Within HSE06@PBE, In2GaAlO6 [R3] is found to have a calculated max. energy gap near E_F of 3.769 eV and a calculated gap between the highest occupied and lowest unoccupied levels of 3.769 eV.
AlIn3Ga2As6 [P1] was studied in PET-OMat-S+D3(BJ) (machine-learned potential), where its average volume per atom equals 25.6 A^3/atom.
The (001) surface of stishovite (SiO2) [P42/mnm] (5.4 Å film) was studied in r2SCAN+D4, where its calculated electronic band gap equals 4.85 eV. In the lab, bulk SiO2 (P42/mnm) shows an optical gap of 8.75 eV (single crystal, 290 K, optical absorption threshold).
Within r2SCAN+rVV10, a sheet of MoTe4Br [P-1] (1 layer) is found to have a hole effective mass m_h* harmonically averaged over directions of 0.656 m0.
A neutral vacancy on the Hf sublattice in ordered Hf0.5Zr0.5 [P-6m2] (calculated in a cell of 36 atoms) was studied in DFT-PBE, where its average outward breathing displacement of the defect's nearest neighbours equals -0.008 Å and its max. displacement of host atoms equals 0.030 Å.
Within PW91, a Cu-on-Ca substitution in CaPbS2 [R-3m] (1-in-7 replacement) (remark: doubtful: it includes the strain energy of another functional's geometry) is found to have a substitution energy of 5.57 eV.
Within DFT (r2SCAN), IrPtRh4Co6 [P1] is found to have a DOS within ~0.4 eV of E_F of 0.887 states/eV per atom, a spin polarisation near the Fermi level of -38.62 %, a max. atomic spin moment m_s of 2.195 μB and a formation energy referenced to the Cm phases of IrRh2Co3 and PtRh2Co3 of 1.705 meV per atom.
Within DFT-PBEsol, the (010) surface of PdNiSi2 [Pmc21] (5.8 Å film) is found to have a mean distance to the closest neighbouring atom of 2.326 Å, a film thickness t from the outermost nuclear positions of 4.709 Å and a closest atom–atom distance of 2.294 Å.
Ni4TiSi3 [R3] was studied in AM05, where its average volume per atom equals 11.7 A^3/atom.
Within DFT (LDA), a 2D form of MoReS2Se2 [Cm] (2 ML) is found to have a DOS within ~0.2 eV of E_F of 0.445 states/eV per atom.
Within r2SCAN+D3(BJ), a neutral vacancy on the Al sublattice (site 3 of 3) in TiAl3O6 [R3] (calculated in a cell of 40 atoms) is found to have a net spin magnetic moment per cell of 1 μB and a max. atomic spin moment m_s of 0.355 μB.
an InAlNSb(11-20) slab [P3m1] (slab thickness = 3.9 Å) was studied in DFT-PBEsol, where its electron affinity equals 3.65 eV.
Within DFT-PBE, a 2H-silver cobaltite(11-20) slab [P63/mmc] (slab thickness = 7.2 Å) is found to have a WF of 4.52 eV.
The (11-20) surface of silver subfluoride (Ag2F) [P-3m1] (7.4 Å film) was studied in DFT-PBE, where its DOS within ~0.2 eV of E_F equals 0.133 states/eV per atom.
Within DFT (r2SCAN), a 2D form of molybdic oxide-II (2 ML) is found to have a CBM effective mass of 0.68 m0.
A Cl-on-O substitution (site 2 of 2) in ordered Sn0.5Si0.5O2 [C2221] (doped with 12.5% chlorine) was studied in DFT-PBEsol, where its calculated max. energy gap near E_F equals 1.607 eV and its calculated gap between the highest occupied and lowest unoccupied levels equals 0.311 eV.